We ran r2SCAN on Cl substituting for S (3-fold site) in Mo6TlS8 (R-3) (1 in 16) and found that its lattice constant a is 9.348 Å, its lattice constant c is 11.72 Å, its mean distance from the doped site to its 3 nearest neighbours is 2.464 Å and its change in volume per atom is 0.841 %.

When the (110) surface of tetragonal Ti2CoGa (P4/mmm) (thickness t = 5.9 Å) is calculated with r2SCAN, the density of states within about 0.2 eV of the Fermi level is 0.762 states/eV per atom.

We ran r2SCAN on the (10-10) surface of rhombohedral Sc4RuCu2Ga (R-3m) (thickness t = 3.9 Å) and found that its density of states within about 0.2 eV of the Fermi level is 0.808 states/eV per atom.

When CaMg6La (P-6m2) is calculated with r2SCAN, the density of states within about 0.4 eV of the Fermi level is 0.699 states/eV per atom.

When the (110) surface of orthorhombic MnFe3Co (Imm2) (thickness t = 6.0 Å) is calculated with PBEsol (remark: doubtful), the work function is 5.2 eV.

When orthorhombic LiS (Fmmm) is calculated with vdW-DF3-opt1, the volume is 21 Å³/atom.

When tetragonal SrRuGa (P4/nmm) is calculated with PBEsol (remark: without LO-TO splitting), the top optical phonon is 248 cm-1.

We ran HSE06 on Co replacing Ag (CoAg) in B1 AgCl (1 out of 16) and found that its theoretical gap between filled and empty levels is 0.421 eV, its net spin moment of the cell is 2 μB and its largest spin moment on one atom is 1.905 μB.

When the (100) surface of orthorhombic La3Bi2Te (Immm) (thickness t = 9.2 Å) is calculated with PBEsol, the density of states within about 0.2 eV of the Fermi level is 0.572 states/eV per atom.

We ran HISS on the (11-20) surface of rhombohedral SrHfP2 (R3m) (thickness t = 7.6 Å) and found that its theoretical band gap is 1.1 eV.

When GeI2 (R-3m) is calculated with r2SCAN, the theoretical band gap is 2.2 eV. In experiments on GeI2 (P-3m1), the band gap is 2.59 eV (optical measurement).

When orthorhombic Ba2AuCu (Pmc21) is calculated with r2SCAN, the lattice constant a is 4.711 Å, the lattice constant b is 6.463 Å and the lattice constant c is 8.630 Å.